Calculated properties

monoclinic Sr₂Cd₂As₃ (space group C2/m)
functional: SevenNet-l3i5 (machine-learned potential)
formation energy: -0.77 eV/atom

ZrMn4In (space group F-43m), spins up-up-down-down
functional: HSE06
calculated band gap: 0.00 eV

rhombohedral BaBiF₆ (space group R-3m), at p = 8 GPa
functional: r²SCAN
density of states within about 0.2 eV of the Fermi level: 0.390 states/eV per atom

monoclinic CuBi₃O₆ (space group P2/m)
functional: r²SCAN
calculated smallest direct gap: 0.741 eV

monoclinic NaIn₂GaI₄ (space group P2/m)
functional: GAM
volume: 44.1 Å³/atom

HfPdCdAl (space group F-43m)
functional: HISS
lowest optical phonon at the zone centre (negative if imaginary): 91.05 cm⁻¹

orthorhombic Rh₅Cu₂ (space group Immm), uniaxial strain ε = -2.4% along [001]
functional: GGA-PBEsol
volume: 12.9 Å³/atom

trigonal Fe₃Al₂Ge (space group P-3m1)
functional: PBEsol+DMFT
largest lasting moment of a d shell in the paramagnet: 0.371 μB
largest instantaneous moment of a d shell: 1.673 μB
mass enhancement of the quasiparticles: 1.488

fluorite-type PtSn₂
functional: rSCAN
density of states within about 0.2 eV of the Fermi level: 0.318 states/eV per atom
mean Fermi velocity: 9.358 10⁵ m/s

tetragonal Sr₂Pt₄Ga₃Al (space group P-4m2), uniaxial strain ε = +1% along [001]
functional: r²SCAN
volume: 19.6 Å³/atom

orthorhombic CrFCl₂ (space group Immm)
functional: r2SCAN+rVV10
volume: 18.6 Å³/atom

Cs2HgSe2 (space group C2/m), +1.2% biaxial strain in the (001) plane
functional: GGA-PBEsol
longest distance from Hg to its first shell of neighbours: 2.434 Å
strain normal to the (001) plane: -0.924 %

monoclinic NaScAs₂O₇ (space group C2)
functional: HSE06
lattice constant a: 6.977 Å
lattice constant b: 8.789 Å
lattice constant c: 4.848 Å
density: 3.768 g/cm³
mean distance to the nearest neighbour: 1.770 Å
β of the conventional cell: 102.1 °
observed: a = 6.959, b = 8.712, c = 4.817 Å (single crystal, 293 K, single-crystal X-ray diffraction, on the paper's own axes)

triclinic C₇H₅NS₅ (space group P-1)
functional: rVV10
formation energy: 0.05 eV/atom

orthorhombic Mn₄GaAl (space group Cmmm)
functional: SCAN
density of states within about 0.2 eV of the Fermi level: 1.018 states/eV per atom

HfNb5AlN7 (space group I4mm)
functional: GGA-PBEsol
formation energy: -1.34 eV/atom

tetragonal SnSi₄ (space group I4₁/amd), at the lattice parameters of GeSi₄
functional: GFN1-xTB (tight binding)
bulk modulus: 108 GPa

FeCoPtPd (space group Pmmm)
functional: r2SCAN-L
density of states within about 0.2 eV of the Fermi level: 0.506 states/eV per atom
mean Fermi velocity: 4.411 10⁵ m/s
spin polarisation near the Fermi level: -38.62 %
largest spin moment on one atom: 3.064 μB

tetragonal Ba₂Au₃Se₂Te₂ (space group I4/mmm)
functional: MS-B86bl
calculated band gap: 0.00 eV

monoclinic La₄IrRh₃Au₂ (space group Cm), uniaxial strain ε = +2.25% along [100]
functional: GGA-PBEsol
density of states within about 0.2 eV of the Fermi level: 0.666 states/eV per atom
energy relative to the unstrained cell: 2.459 meV/atom
uniaxial stress, positive in tension: 1.433 GPa

orthorhombic CrGeO₃ (space group Pmma), magnetic moments reversed on every other (100) plane
functional: PBEsol+SOC
remark: doubtful: it includes the strain energy of another functional's geometry
energy relative to the ferromagnetic start: -44.61 meV per Cr atom

monoclinic NaBiPb₂O₆ (space group C2/m)
functional: LDA
hole mass (harmonic mean over directions): 2.116 m_e

rhombohedral Cd₃HgZn₄Se₈ (space group R3m), at p = 4.5 GPa
functional: r²SCAN
lattice constant a: 4.061 Å
lattice constant c: 81.03 Å
density: 6.160 g/cm³
mean distance to the nearest neighbour: 2.461 Å
shortest distance from Cd to its first shell of neighbours: 2.567 Å
longest distance from Cd to its first shell of neighbours: 2.586 Å

orthorhombic Ca₃LaSe₄ (space group Cmmm), -2.25% strain along [010], no Poisson relaxation
functional: r²SCAN
mean distance to the nearest neighbour: 2.916 Å
shortest distance from La to its first shell of neighbours: 2.968 Å
longest distance from La to its first shell of neighbours: 3.031 Å